DFT results

r²SCAN run on LuSBr (space group R-3m) finished: average volume per atom = 27.7 A^3/atom
PBE run on SrPt3As (space group P4mm) finished: theoretical density = 12.52 g/cm3, ΔE vs. competing phases = 6 meV/atom, E_coh = 4.94 eV per atom, density of states at the Fermi level = 0.67 per eV per atom
r²SCAN run on RbAlBr4 (space group I41/a) finished: theoretical density = 3.28 g/cm3, ΔE vs. competing phases = 18 meV/atom, E_coh = 3.21 eV per atom
r²SCAN run on PdAg2Cd (space group P4/mmm) finished: net magnetic moment μ = 0.00 μB per atom
r2SCAN, of the electrons alone, at long wavelengths run on zinc-blende MgSe (space group F-43m) finished: birefringence δ = 0.000, RI = 2.059 [measured: MgSe (rock salt, Fm-3m): refractive index 2.44 (at 589 nm)]
HSE06 run on NaTlS (space group P4/nmm) finished: low-frequency dielectric constant = 22.5
r²SCAN run on CaLaBe4Si4 (space group P4/mmm) finished: net magnetic moment μ = 0.00 μB per atom
r²SCAN run on Pd5InGe (space group P4/nmm) finished: net magnetic moment μ = 0.00 μB per atom
anisotropic Eliashberg theory in PBEsol run on La3GaBr3 (space group Pm-3m) finished: critical temperature within the anisotropic Migdal–Eliashberg formalism = 0.0 K
r²SCAN run on B2S3 (space group P1) finished: average volume per atom = 22.1 A^3/atom [measured: B2S3 (P21/c): volume 20.04 Å³/atom (diffraction)]
r²SCAN run on L1₀-ordered AgAu finished: average volume per atom = 17.4 A^3/atom
r2SCAN+rVV10 run on Pr2SiO4(CN2) (space group P-1) finished: formation energy from the elements = -2.60 eV per atom
r²SCAN run on FeSeS (space group Pmn21) finished: theoretical density = 6.18 g/cm3, E_coh = 3.77 eV per atom
r2SCAN+rVV10 run on HgAlCl4 (space group P-1) finished: net magnetic moment μ = 0.00 μB per atom
HSE06 run on half-Heusler HfRhSb finished: calculated band gap Eg = 1.47 eV
HSE06 run on Ca3Ge3Te2S4 (space group P-3m1) finished: calculated lowest direct bandgap = 1.29 eV